Computed values

When tetragonal As1 Ca2 Cl1 (space group P4/mmm, No. 123) is calculated with MS0, the electron band mass is 0.28 m₀.
When trigonal As1 Cu1 S1 (space group P-3m1, No. 164) (biaxial ε_∥ = -2.4%, (10-10) plane) is calculated with r²SCAN, the V/N is 19 A^3/atom. Measurements on unstrained As1 Cu1 S1 (Pnma) find a volume of 19.37 Å³/atom (diffraction).